Simulation summary

Q: What does r2SCAN+rVV10 give for monoclinic In₄HgS₆ (C2/m)?
A: The magnetic moment per atom is 0.00 μB per atom.

Task: estimate the DFT-r2SCAN result for MnFeNi6 (P4/mmm).
Answer: largest atomic magnetic moment 3.51 Bohr magnetons, volume magnetization μ_0M 1.40 T, absolute spin polarisation at the Fermi level 66 % and energy by which FM order is favored over the best competing order 18 meV per magnetic atom

Q: What does DFT-r2SCAN give for orthorhombic CuNdCsTe₃ (Cmc2₁)?
A: The width of the hyperbolic energy window is 0.32 eV, the C* is 10, the L* value is 54, the a* value is 1, the yellowness (b*) is -10 and the lowest of the three principal plasma energies is 0.41 eV.

Q: What does DFT-r2SCAN give for tetragonal Be₂NiCo (P4/mmm)?
A: The electrical resistivity at 300 K is 6.5 uOhm cm.

Q: What does DFT-r2SCAN give for K3NaSn (I-43m)?
A: The magnetic moment per atom is 0.00 μB per atom.

Q: What does DFT-r2SCAN give for hexagonal BiMg₃N (P6₃/mmc)?
A: The bulk modulus is 75 GPa.

Task: estimate the DFT-r2SCAN result for orthorhombic Pt₃ZnO₇ (Pmn2₁).
Answer: cell volume per atom 11.9 Å³/atom

Task: estimate the QSGW result for rhombohedral sodium niobate (R3c).
Answer: smallest direct gap from quasiparticle self-consistent GW 5.77 eV
Experiment gives NaNbO3 (Pbcm) a smallest direct gap of 4.45 eV (295 K, spectroscopic ellipsometry).

Q: What does r2SCANh give for monoclinic TaLuNaK₃O₆ (C2)?
A: The E_f is -2.65 eV atom⁻¹.

Task: estimate the DFT-PBEsol result for Heusler ZnNi₂Ge.
Answer: resistivity of a square wire of width 8 nm at 300 K 29.6 uOhm cm

Q: What does r2SCAN+DMFT at 600 K, paramagnetic, with an assumed rate for phonons give for tetragonal V₂IrO₆ (P4₂/mnm) (double counting: following, bands: r2scan, kelvin: 600)?
A: The DMFT resistivity at 600 K is 528 uOhm cm.

Task: estimate the Boltzmann equation in PET-MAD, on a structure that the potential relaxed and DFT didn't result for BaCu6O4 (P4122) (temperature: 300).
Answer: average lattice thermal conductivity at 300 K from the Boltzmann transport equation with a machine-learned potential 0.77 W m-1 K-1, lattice contribution to the thermal conductivity at 300 K, maximum over all directions (Boltzmann transport, machine-learnt potential) 0.90 W m-1 K-1, κ_L along the lowest-κ direction at 300 K (MLIP, BTE) 0.70 W m-1 K-1, max/min LTC anisotropy at 300 K (MLIP-BTE) 1.28, average lattice thermal conductivity without isotope scattering at 300 K from the Boltzmann transport equation with a machine-learned interatomic potential 0.77 W m-1 K-1 and average fractional linewidth Γ/ω at T = 300 K from the phonon BTE with an ML potential 3.73 %